DFT results

[PBE] HoCo2Sb2 (I4/mmm): atomic volume = 19.4 Å^3/atom
[LDA] ReSnS2Se2 (P3m1, No. 156), -1% (0001) biaxial strain: DOS within ~0.4 eV of E_F = 0.478 states/eV per atom
[vdW-DF-C09] CoRhFe2 (P4/mmm, No. 123): magnetic moment = 2.13 μ_B/atom
[PBEsol] FeCl2 (C2/m), +1.5% uniaxial strain along [010], other dimensions held (remark: not the ground state; doubtful): DOS within ~0.4 eV of E_F = 0.968 states/eV per atom
[r2SCAN] hcp Ni (P63/mmc): atomic volume = 10.6 Å^3/atom; vs expt.: Ni (Fm-3m): volume = 10.94 Å³/atom (293 K, diffraction)
[PBEsol] PbZnI4 (P3m1), +2.4% biaxial strain in the (0001) plane: electron effective mass = 0.50 mₑ
[PET-OMAD-S (machine-learned potential)] BeHg2Cd2Te5 (R3m): heat of formation = -0.22 eV atom⁻¹
[revTPSS] ScAg2Mg (Fm-3m): atomic volume = 18.6 Å^3/atom
[PBE+D3] GeSSe (P3m1, No. 156): c44 = 8.71 GPa
[SevenNet-l3i5 (machine-learned potential)] MgPbSe2 (P-6m2, No. 187) (remark: doubtful: it includes the strain energy of another functional's geometry): heat of formation = -0.67 eV atom⁻¹
[revPBE+D3(BJ)] ordered GaTe0.5Se0.5 (R3m, No. 160): heat of formation = -0.39 eV atom⁻¹
[revPBE] GaKF4 (I-4m2, No. 119): electron effective mass = 0.76 mₑ